formula, symmetry, system, theory, calculated VBM–CBM gap [eV], measured
MgCdO2, P4/mmm, -, HSE06+SOC, 1.9, -
Nb4BPSe2, P-3m1, same cell size and shape as Nb4BPS2, PBE, 0.0, -
α-silicon nitride, -, under biaxial strain of +3% in the (11-20) plane, HSE06@PBE, 6.0, "unstrained Si3N4 (P31c): optical gap 5.6 eV (powder, diffuse reflectance edge)"
PbZrO3, Cmcm, +2.4% uniaxial strain along [100], PBEsol, 2.1, -